Calculated properties

Task: estimate the DFT-r2SCAN result for the (11$\bar{2}$0) face of KMnSbI$_6$ (P312, trigonal) (t$_{film}$ = 7.6 Å) (remark: doubtful: the result may have an error that comes from the set-up or the analysis).
Answer: maximum spin magnetic moment on a single atom 4.520 μ_B

Task: estimate the DFT-HSE06 result for the (10$\bar{1}$0) face of IrCo$_5$ intermetallic (P$\bar{6}$2m, hexagonal) (t$_{film}$ = 11.3 Å) (remark: doubtful: it includes the strain energy of another functional's geometry).
Answer: surface energy σ 0.94 J/m^2

Q: What does DFT-r2SCAN give for hafnium germanide (Hf$_5$Ge$_3$) (P6$_3$/mcm, hexagonal)?
A: The a-axis lattice constant is 7.956 Å and the unit cell dimension c is 5.533 Å.
As measured, it has a = 7.938, c = 5.549 Å.

Task: estimate the DFT-PBEsol result for barium iron tin oxide (Ba$_3$FeSn$_2$O$_9$) (P$\bar{3}$m1, trigonal).
Answer: net magnetic moment μ 0.27 Bohr magnetons per atom

Q: What does DFT-HSE06 give for a neutral gold vacancy defect (VAu) (next to 2 Au and 10 Cu) in Au$_5$Cu$_7$ intermetallic (C2/m, monoclinic) (36-atom host supercell, Au-rich regime) (remark: doubtful: it includes the strain energy of another functional's geometry)?
A: The energy of formation is 1.33 eV.

Task: estimate the DFT-HSE06 result for the (10-11) surface of Pd7Ag6 (R-3m) (13.3 Å film).
Answer: electron work function 4.49 eV

Q: What does DFT-HSE06 give for a neutral Pd-on-Pt antisite in Ba8Pt2Pd3 (C2/m) (26-atom cell)?
A: The density of states N(E) averaged over approximately E$_F$ ± 0.4 eV is 0.453 states/eV per atom.

Task: estimate the DFT-HSE06 result for Zr4InSiC2 (11-20) (P-6m2, hexagonal) (8.3 Å thick).
Answer: electron work function 2.82 eV

Q: What does rVV10 give for a two-dimensional crystal of tantalum molybdenum selenide (TaMoSe$_4$) (Pmma, orthorhombic) (N = 2 layers)?
A: The cleavage energy is 0.49 J/m^2.

Task: estimate the DFT-r2SCAN result for AlBiO4 (Cmmm).
Answer: enthalpy of formation -1.84 eV per atom

Task: estimate the DFT-r2SCAN result for a neutral zinc vacancy defect (VZn) (next to 1 Se and 3 Te) in HgZn$_3$SeTe$_3$ (Amm2, orthorhombic) (32-site supercell, all Δμ = 0 relative to the elemental phases).
Answer: energy of formation 2.07 eV

Q: What does DFT-r2SCAN give for the (11-20) surface of InGa3P3Sb (P3m1) (8.1 Å film)?
A: The surface energy σ is 0.52 J/m^2.

Task: estimate the r2SCAN+SOC result for Hf3Zr14WP18 (C2).
Answer: density of states N(E) averaged over approximately E$_F$ ± 0.4 eV 0.498 states/eV per atom

Q: What does DFT-r2SCAN give for neutral antisite tin on the tellurium sublattice (SnTe) (next to 2 Re and 1 Sn) in Re$_3$SnS$_4$Te$_4$ (R3m, rhombohedral) (24-site supercell, all Δμ = 0 relative to the elemental phases)?
A: The energy of formation is 0.95 eV.

Q: What does DFT-PBEsol give for the (10$\bar{1}$0) face of lead cadmium selenide (Pb$_2$CdSe$_3$) (P$\bar{3}$m1, trigonal) (t$_{film}$ = 3.6 Å)?
A: The electron affinity is 3.99 eV.

Task: estimate the HISS result for the (10-11) surface of Au3Al2 (R-3m) (10.5 Å film).
Answer: density of states N(E) averaged over approximately E$_F$ ± 0.2 eV 0.270 states/eV per atom

Task: estimate the DFT-HSE06 result for the (10$\bar{1}$1) face of Ag$_4$In intermetallic (R$\bar{3}$m, rhombohedral) (t$_{film}$ = 7.7 Å) (remark: doubtful: it includes the strain energy of another functional's geometry).
Answer: surface energy σ 0.63 J/m^2

Task: estimate the r2SCAN+SOC result for the (010) face of radium silver tin selenide (RaAg$_2$SnSe$_4$) (I222, orthorhombic) (t$_{film}$ = 11.3 Å) (remark: doubtful: it includes the strain energy of another functional's geometry).
Answer: surface energy σ 0.25 J/m^2

Task: estimate the DD-r2SCANH result for indium gallium aluminum antimonide (In$_2$GaAl$_3$Sb$_6$) (Pmm2, orthorhombic).
Answer: computed largest eigenvalue gap in the neighborhood of the Fermi level 1.237 eV and computed electronic gap between occupied and empty levels 1.237 eV

Task: estimate the EV93 result for the (101) face of Nb$_5$IrRh$_4$ intermetallic (P4/mmm, tetragonal) (t$_{film}$ = 11.2 Å).
Answer: electron work function 3.55 eV

Q: What does DFT-r2SCAN give for gallium-site mercury (HgGa) in MnFeNiGa intermetallic (F$\bar{4}$3m, cubic) (substitution level 1/8) (remark: doubtful)?
A: The density of states N(E) averaged over approximately E$_F$ ± 0.4 eV is 0.684 states/eV per atom, the degree of spin polarisation around E$_F$ is -19.46 % and the net spin magnetic moment per cell is 43.11 μ_B.

Q: What does DFT-HSE06 give for Rb substituting for Ba in Ba2ScRuO6 (Fm-3m) (1 in 6) (remark: not the ground state)?
A: The density of states N(E) averaged over approximately E$_F$ ± 0.4 eV is 0.094 states/eV per atom, the degree of spin polarisation around E$_F$ is 98.32 %, the net spin magnetic moment per cell is 8 μ_B and the maximum spin magnetic moment on a single atom is 1.796 μ_B.

Q: What does DFT (LDA) give for the (001) face of ZnSi$_2$O$_5$ (Cmcm, orthorhombic) (t$_{film}$ = 4.9 Å)?
A: The electron affinity is 4.81 eV.

Task: estimate the DFT (LDA) result for the (110) face of Sc$_4$TiIr$_5$ intermetallic (P4/mmm, tetragonal) (t$_{film}$ = 4.4 Å) (remark: doubtful: it includes the strain energy of another functional's geometry).
Answer: surface energy σ 2.28 J/m^2